Simulation summary

C3H9In in P4_2/n, at 4.5 GPa | HSE06+D3(BJ) | calculated bandgap energy 5.22 eV
Cu4Cd3SnBi4 in P-43m | DFT (LDA) | atomic volume 22.0 A^3/atom
ZrNiGa in P-62m | optB88-vdW | density of states N(E) averaged over approximately E_F ± 0.2 eV 0.434 states/eV per atom
Cr2OSBr2 in Pmmn, at 0.5 GPa | rVV10 | total magnetic moment per atom 1.00 μB per atom
CoPt7 in Fm-3m, (001) in-plane biaxial strain of -2% | DFT (r2SCAN) (remark: doubtful) | total magnetic moment per atom 0.54 μB per atom
NiGaO3 in P6_3/mmc, with the lattice vectors of MnGaO3 | DFT (r2SCAN) | average nearest-neighbor distance ⟨d_NN⟩ 1.967 angstrom | mean Ni-site bond distance (CN = 6) 2.058 angstrom
chromium gallium carbide MAX phase, (0001) in-plane biaxial strain of -3% | revTPSS | reflectance at 589 nm 44.45 % | n at 589 nm 4.221 | k at 589 nm 1.770 | n at 193 nm 1.786 | k at 193 nm 3.369
Nb3S2 in I4/mmm | optB88-vdW | atomic volume 17.7 A^3/atom
Ti3HfCN3 in P4/mmm | DFT-PBEsol | atomic volume 10.1 A^3/atom
TiNbPd8 in P4/m | HISS | calculated bandgap energy 0.00 eV
Zr5Tl in Cmmm | DFT (r2SCAN) | longest Zr–neighbour distance in the first coordination sphere 3.231 angstrom
Ni2Se3 in R-3 | DFT-PBEsol | formation energy -0.33 eV atom⁻¹
Co6GaAl5 in Cmmm | WC | density of states N(E) averaged over approximately E_F ± 0.4 eV 0.520 states/eV per atom
gallium tantalate in P1 | HSE12 | calculated bandgap energy 5.12 eV [expt.: GaTaO4 (P2/c): band gap = 4.61 eV (powder, diffuse reflectance)]
Mo2Ag2CoAl3 in P4mm | DFT (LDA) | total magnetic moment per atom 0.21 μB per atom
cubic BaFeO3 | r²SCAN+SOC | total magnetic moment per atom 0.80 μB per atom [expt.: saturation moment per atom = 0.7 μB (cubic perovskite, powder, in a saturating field, magnetisation)]
α-Sr2VO4 in I4/mmm, -0.5% biaxial strain in the (100) plane | DFT (r2SCAN) | atomic volume 13.0 A^3/atom [expt.: unstrained Sr2VO4 (I4/mmm): volume = 13.22 Å³/atom (diffraction)]
dehydroxylated pyrophyllite (Al2Si4O11) in P-1 | HSE06+D3 | atomic volume 13.1 A^3/atom [expt.: volume = 13.02 Å³/atom (diffraction)]
TaCu in P4/mmm | DFT (LDA) | density of states N(E) averaged over approximately E_F ± 0.2 eV 0.856 states/eV per atom | average electron speed at the Fermi level 4.925 10⁵ m/s
CuAg3Zn2Si2S8 in P1, uniaxial strain ε = -2% along [010] | DFT-PBEsol | effective mass of electrons 0.20 m_0
Ag2POF5 in Imm2 | DD-PBE0 | calculated E_g (direct) 6.404 eV
WNb4 in C2/m | DFT (r2SCAN) | atomic volume 17.5 A^3/atom
BaTiAs2O8 in P-3 | DFT (LDA) (remark: doubtful: it includes the strain energy of another functional's geometry) | formation energy -2.30 eV atom⁻¹
TaAg3 in I4/mmm, with the lattice vectors of TaPd3 | DFT-PBEsol | second-order elastic constant C13 236.4 GPa | second-order elastic constant C33 300.9 GPa | second-order elastic constant C44 106.0 GPa | Poisson's ratio (Hill) 0.409
NiPt in Amm2 | DFT-PBEsol | reflectance at 589 nm 69.89 % | n at 589 nm 2.455 | k at 589 nm 4.546 | n at 193 nm 1.415 | k at 193 nm 1.580
RuRh2Al3 in P4/mmm | LAK | density of states N(E) averaged over approximately E_F ± 0.2 eV 0.255 states/eV per atom
B3Al4As6P in Imm2 | PET-OMAD-S (machine-learned potential) | min. optical phonon freq. at Γ (imag. as negative) 50.40 cm^-1
Ba2CrNbO6 in Fm-3m, +1.6% uniaxial strain along [111], other dimensions held | DFT-PBEsol (remark: not the ground state) | average nearest-neighbor distance ⟨d_NN⟩ 2.169 angstrom | minimum first-shell distance around Ba 2.824 angstrom | longest Ba–neighbour distance in the first coordination sphere 2.857 angstrom
AgHg5Cu in Imm2, on the lattice of AgAu5Cu | HISS | calculated bandgap energy 0.00 eV
C18H10Cl2 in P-1, at 6 GPa | HSE06+D3(BJ) (remark: doubtful: the cell isn't fully relaxed) | atomic volume 8.3 A^3/atom [expt.: C18H10Cl2 (P-1) at ambient pressure: volume = 10.80 Å³/atom (293 K, diffraction)]
NaCl-type plutonium arsenide | MS1 | density of states N(E) averaged over approximately E_F ± 0.2 eV 3.719 states/eV per atom | average electron speed at the Fermi level 0.646 10⁵ m/s | DOS spin polarization near E_F 99.37 % | largest local magnetic moment (spin contribution) 5.006 μB [expt.: ordered moment = 0.67 μB (for Pu)]
Ti2VIr2CoAl2 in P-4m2, P-4m2 order with 33% unlike pairs | PET-OMat-S (machine-learned potential) | atomic volume 14.0 A^3/atom